We ran r2SCAN+D3(BJ) on HfI2O [#160] (at p = 1.5 GPa) and found that its theoretical minimum vertical band gap is 1.363 eV.
We ran r2SCAN on NiAs-type NbS (-1.5% uniaxial deformation along [1-100]) and found that its unit cell dimension a is 3.265 angstrom, its lattice parameter c is 6.658 angstrom, its density is 6.684 g/cm^3, its avg. NN distance rNN is 2.520 angstrom, its shortest S–X distance (X in the first shell) is 2.520 angstrom and its d_max from S to its first coordination shell is 2.523 angstrom. In the lab, unstrained NbS (P63/mmc) shows a = 3.32, c = 6.46 Å (diffraction).